DFT results

Calculations on orthorhombic In1 Sb1 Se1 (Pnma) (temperature: 300) with r²SCAN+rVV10 yield a lattice thermal conductivity along the c axis at 300 K (BTE, r2SCAN) of 1.36 W/m·K.
With DFT-r2SCAN, we obtain for rhombohedral sodium metaborate (R-3c) (temperature: 300) a lattice thermal conductivity along the c axis at 300 K (BTE, r2SCAN) of 1.12 W/m·K.
With DFT-r2SCAN, we obtain for monoclinic Cu2 Se2 Si1 Te2 Zn1 (C2) (temperature: 300) a lattice thermal conductivity along the c axis at 300 K (BTE, r2SCAN) of 3.76 W/m·K.
With DFT-r2SCAN, we obtain for A-type Y2O3 (P-3m1) (temperature: 300) a lattice thermal conductivity along the c axis at 300 K (BTE, r2SCAN) of 5.70 W/m·K. In the lab, Y2O3 (Ia-3) shows a thermal conductivity of 14 W/(m K) (293 K).
With r²SCAN+rVV10, we obtain for orthorhombic Ag1 Al1 Cd2 S4 (Pmn21) (temperature: 300) a lattice thermal conductivity along the c axis at 300 K (BTE, r2SCAN) of 1.59 W/m·K.
Calculations on orthorhombic Be2 Mg1 Se3 (Cmc21) (temperature: 300, grain: 20) with DFT-r2SCAN yield a lattice thermal conductivity along the c axis at 300 K (BTE, r2SCAN) of 21.73 W/m·K.
Calculations on HgZn2Te3 (Imm2) (temperature: 300) with DFT-r2SCAN yield a lattice thermal conductivity along the c axis at 300 K (BTE, r2SCAN) of 2.00 W/m·K.
With r²SCAN+rVV10, we obtain for BiIrS (P213) (temperature: 300, grain: 20) a lattice thermal conductivity along the c axis at 300 K (BTE, r2SCAN) of 18.75 W/m·K.
Calculations on tetragonal yttrium vanadate (I41/amd) (temperature: 300) with DFT-r2SCAN yield a lattice thermal conductivity along the c axis at 300 K (BTE, r2SCAN) of 11.30 W/m·K. Measurements on YVO4 (I41/amd) find a thermal conductivity of 12.1 W/(m K) (along c, 295 K, quasi-one-dimensional flash method).
Calculations on orthorhombic Pr2 S2 Se1 (Pnma) (temperature: 300) with DFT-r2SCAN yield a lattice thermal conductivity along the c axis at 300 K (BTE, r2SCAN) of 2.39 W/m·K.
Calculations on Ca3(BO3)2 (Pnnm) (temperature: 300) with DFT-r2SCAN yield a lattice thermal conductivity along the c axis at 300 K (BTE, r2SCAN) of 6.26 W/m·K.
Calculations on monoclinic Li1 O8 Sb3 (P21/c) (temperature: 300) with DFT-r2SCAN yield a lattice thermal conductivity along the c axis at 300 K (BTE, r2SCAN) of 7.06 W/m·K.